| compound | space group | system | experiment | functional | V/N [Å³/atom] |
|---|---|---|---|---|---|
| LaScSi2O7 | C2 | +1.6% biaxial strain in the (010) plane | - | PBE | 13.3 |
| tetragonal Fe-Pt-Ni compound Fe₂Pt₂Ni | I4mm | - | - | PBEsol | 12.7 |
| orthorhombic sodium tetrahydroborate | Cmcm | - | - | PBEsol | 9.6 |
| orthorhombic ZrSi₃O₈ | Fmm2 | under biaxial strain of +3% in the (100) plane | - | PBEsol | 21.2 |
| ZrTiNb2N4 | C2/m | +2% uniaxial strain along [100] | - | PBE | 11.0 |
| t-hafnium dioxide | - | - | HfO2 (P21/c): volume = 11.53 Å³/atom (diffraction) | LDA | 10.5 |
| monoclinic Fe-Pt-Ni compound Fe₃PtNi₈ | C2/m | - | - | MACE-MPA-0 (machine-learned potential) | 11.7 |
| cubic zinc telluride | F-43m | - | volume = 28.22 Å³/atom (diffraction) | rSCAN | 28.6 |
| monoclinic Ta₃Nb₂C₅ (tantalum niobium carbide) | C2/m | under biaxial strain of -1% in the (001) plane | - | PBEsol | 10.8 |
| rhombohedral mercury titanate | R-3c | uniaxial [1-100] strain of -1% | - | PET-MAD-S 1.6 (machine-learned potential) | 11.4 |
| monoclinic Hg₄GeS₆ | Cc | - | - | PET-OMAD-S+D3(BJ) (machine-learned potential) | 22.3 |
| tetragonal ruthenium oxide | P4₂/mnm | under biaxial strain of -1% in the (001) plane | unstrained RuO2 (P42/mnm): volume = 10.45 Å³/atom (diffraction) | PBEsol | 10.2 |
| AlBNAs | P-6m2 | at 4.5 GPa | - | PBE+D3(BJ) | 13.5 |
| cubic magnesium plumbide | Fm-3m | - | volume = 26.38 Å³/atom (293 K, diffraction) | r2SCAN | 26.5 |
| hexagonal Au-Ag-Sn compound Au₂AgSn | P-6m2 | - | - | BLYP | 24.5 |
| tetragonal Ni₂Cu₂N (nickel copper nitride) | P4/mmm | uniaxial [110] strain of +0.8% | - | SevenNet-l3i5 (machine-learned potential) | 10.9 |
| rock-salt germanium monotelluride | - | at p = 2 GPa | GeTe (Fm-3m) at ambient pressure: volume = 27.27 Å³/atom (diffraction) | MACE-MPA-0 (machine-learned potential) | 26.1 |
| hexagonal CdIn₂SiO₆ | P-6m2 | - | - | r2SCAN+D3(BJ) | 12.5 |
| tetragonal InGaPAs | P-4m2 | under biaxial strain of -3.6% in the (110) plane | - | GFN1-xTB (tight binding) | 23.7 |
| trigonal W₂Mo₂S₇Se | P3m1 | under biaxial strain of -1% in the (0001) plane | - | PBE+D3(BJ) | 17.3 |
| Mo3TiS8 | P-6m2 | - | - | rev-vdW-DF2 | 18.2 |
| tetragonal Ba₂SrCaTi₄O₁₂ | I4/mmm | under biaxial strain of -2% in the (110) plane | - | LDA | 11.4 |
| rhombohedral silicon dioxide | R32 | - | SiO2 (P3221): volume = 12.55 Å³/atom (diffraction) | LDA | 15.5 |
| orthorhombic SrPbSiGeO₆ | Pmmm | - | - | PBEsol | 10.6 |